Computed values

1T-TiS2 (space group No. 164), scandium substitutional on titanium (Sc_Ti), +3% equibiaxial strain parallel to (0001), Sc doping level 25% | PBE+D3(BJ) | DOS within ~0.4 eV of EF: 0.239 states/eV per atom
Mg3Ni20B6 (space group No. 225), platinum substitutional on nickel (Pt_Ni) (14-fold site), 1/20 substitution | DFT-PBEsol (remark: doubtful) | DOS within ~0.4 eV of EF: 0.726 states/eV per atom
ordered In0.5Ga0.5P0.5Sb0.5 (space group No. 156), +2% biaxial strain in the (0001) plane, indexed on the ordered cell | DFT-PBE | DOS within ~0.4 eV of EF: 0.162 states/eV per atom
ordered Ti3Ta0.5Nb0.5Si4 (space group No. 65) | WC | DOS within ~0.4 eV of EF: 0.589 states/eV per atom
Ti4NbC2N3 (space group No. 160), oxygen substitutional on nitrogen (O_N) (site 1 of 3), O doping level: 16.7% | DFT-PBEsol | DOS within ~0.4 eV of EF: 0.397 states/eV per atom
VTiMo2N4 (space group No. 164), oxygen substitutional on nitrogen (O_N) (next to 3 Mo and 3 V), O doping level: 25% | DFT-PBEsol | DOS within ~0.4 eV of EF: 0.545 states/eV per atom
Hf2ZrTi4N7 (space group No. 107), chlorine substitutional on nitrogen (Cl_N) (site 5 of 7), Cl doping level: 14.3% | DFT-PBE | DOS within ~0.4 eV of EF: 0.416 states/eV per atom
WPdGe (space group No. 189) | DFT-PBE | DOS within ~0.4 eV of EF: 0.663 states/eV per atom
C15 HfV2 (space group No. 227) | DFT (LDA) | DOS within ~0.4 eV of EF: 1.819 states/eV per atom
BC8 Ge, neutral carbon interstitial defect (C_i), 32-site supercell | DFT-PBE | DOS within ~0.4 eV of EF: 0.209 states/eV per atom
IrPtGeSi (space group Pmc21), neutral Pt vacancy, 32-atom cell | DFT-PBE | DOS within ~0.4 eV of EF: 0.215 states/eV per atom
Nb6HgSn (space group Pm-3) | LAK (remark: doubtful) | DOS within ~0.4 eV of EF: 1.188 states/eV per atom
V5B2Si (space group No. 140), niobium substitutional on vanadium (Nb_V) (14-fold site), Nb doping level: 10% | DFT-PBEsol | DOS within ~0.4 eV of EF: 0.499 states/eV per atom
TaWMoN3 (space group No. 31), neutral vacancy on the molybdenum sublattice (V_Mo), 24-site supercell | WC | DOS within ~0.4 eV of EF: 0.265 states/eV per atom
HfTaNbN3 (space group No. 11) | DFT-PBEsol | DOS within ~0.4 eV of EF: 0.307 states/eV per atom
WTiNb2O8 (space group No. 6) | DFT-PBEsol | DOS within ~0.4 eV of EF: 0.472 states/eV per atom
NiCo2S4 (space group No. 141), antimony substitutional on nickel (Sb_Ni), 1/4 substitution | DFT (LDA) | DOS within ~0.4 eV of EF: 0.479 states/eV per atom
GaSe (space group No. 194) | DFT-PBE | DOS within ~0.4 eV of EF: 0.298 states/eV per atom
HfTa3C4 (space group No. 221), boron substitutional on carbon (B_C) (next to 2 Hf and 4 Ta), 1/16 substitution | DFT-PBEsol (remark: doubtful) | DOS within ~0.4 eV of EF: 0.297 states/eV per atom
Ca2Si3C (space group No. 155), neutral vacancy on the calcium sublattice (V_Ca) (next to 4 C, 6 Ca and 10 Si), 24-site supercell | DFT (r2SCAN) | DOS within ~0.4 eV of EF: 0.265 states/eV per atom
TiNbAlC (space group No. 164) | DFT-PBE | DOS within ~0.4 eV of EF: 0.350 states/eV per atom
ZrTi3Si8 (space group C222), neutral Si vacancy (site 1 of 3), 24-atom cell | DFT-PBE | DOS within ~0.4 eV of EF: 0.521 states/eV per atom
Ti5Si3 (space group P63/mcm), Ge substituting for Si, 16.7% Ge | optB88-vdW | DOS within ~0.4 eV of EF: 0.720 states/eV per atom
YTiO3 (space group No. 161) | optB88-vdW | DOS within ~0.4 eV of EF: 0.423 states/eV per atom | largest local spin magnetic moment μ_spin: 0.822 μB; vs expt.: YTiO3 (Pnma): ordered moment 0.753 μB (for Ti, 2 K, neutron powder diffraction)
TaW3S8 (space group No. 25) | rev-vdW-DF2 | DOS within ~0.4 eV of EF: 0.270 states/eV per atom
Na2CdPb (space group No. 216), neutral vacancy on the lead sublattice (V_Pb), 32-site supercell | PBE+D3(BJ) | DOS within ~0.4 eV of EF: 0.262 states/eV per atom
ordered Hf0.5Zr0.5N (space group No. 51), lead substitutional on hafnium (Pb_Hf), Pb doping level: 25% | revPBE | DOS within ~0.4 eV of EF: 0.303 states/eV per atom
θ-Al2Cu, platinum substitutional on copper (Pt_Cu), Pt doping level: 12.5% | DFT (LDA) | DOS within ~0.4 eV of EF: 0.351 states/eV per atom
TaW3Se4Te4 (space group P3m1) | rVV10 | DOS within ~0.4 eV of EF: 0.244 states/eV per atom
Sn2S3Te (space group P3m1), neutral S vacancy (site 1 of 3), 24-atom cell | PBE+D3(BJ) | DOS within ~0.4 eV of EF: 0.275 states/eV per atom
BaCuZnAs2 (space group No. 119) | optB88-vdW | DOS within ~0.4 eV of EF: 0.400 states/eV per atom
Hf2SSe2Te (space group P3m1), neutral S vacancy, 24-atom cell | r2SCAN+D3(BJ) (remark: doubtful) | DOS within ~0.4 eV of EF: 0.316 states/eV per atom